First-principles data

Compound & Space group & System & measured & Functional & Volume [Å³/atom] \\
\hline
rutile tungsten(IV) oxide & - & - & WO2 (P21/c): volume = 11.09 Å³/atom (diffraction) & PBEsol & 11.0 \\
SrCaZrTiO6 & P-42c & +2% uniaxial strain along [001] & - & r2SCAN+D3(BJ)-ATM & 12.6 \\